rock-salt NbN by LDA => formation enthalpy -1.43 eV per atom; vs measured: NbN (phase not stated): formation enthalpy -56.2 kcal/mol (298 K)
orthorhombic Si2SnGeO8 (Cmm2) by GGA-PBEsol => formation enthalpy -2.22 eV per atom
trigonal Sb2AlNP2 (P3m1) by GGA-PBEsol => formation enthalpy 0.20 eV per atom
GaAl2Sb2As (P3m1) by PBE+D4 => formation enthalpy -0.15 eV per atom
trigonal SnO2 (P3221) by r²SCAN (remark: doubtful: it includes the strain energy of another functional's geometry) => formation enthalpy -1.50 eV per atom; vs measured: SnO2 (rutile, P42/mnm): formation enthalpy -138.8 kcal/mol
tetragonal ordered Zr0.5Ti0.5O2 (P-4m2) by MACE-MPA-0+D3(BJ) (machine-learned potential) => formation enthalpy -3.27 eV per atom; vs measured: ZrTiO4 (orthorhombic alpha-PbO2 type, disordered, Pbcn): formation enthalpy -2015 kJ/mol (powder, 298 K, oxide-melt solution calorimetry with tabulated oxide enthalpies)
Al5InSb4As2 (Cm) by PET-OMat-S (machine-learned potential) => formation enthalpy -0.21 eV per atom
orthorhombic TaNb2C3 (Amm2) by GGA-PBEsol (remark: doubtful: it includes the strain energy of another functional's geometry) => formation enthalpy -0.25 eV per atom
cubic MgHF (F-43m) by GGA-PBEsol => formation enthalpy -1.76 eV per atom
monoclinic ordered GaAs0.5Sb0.5 (Cm) by GGA-PBEsol => formation enthalpy -0.01 eV per atom
orthorhombic CuAlSiSe4 (Ama2) by LDA (remark: doubtful: it includes the strain energy of another functional's geometry) => formation enthalpy -0.37 eV per atom
tetragonal Pb2TiHfO6 (P4mm) by GGA-PBEsol => formation enthalpy -2.52 eV per atom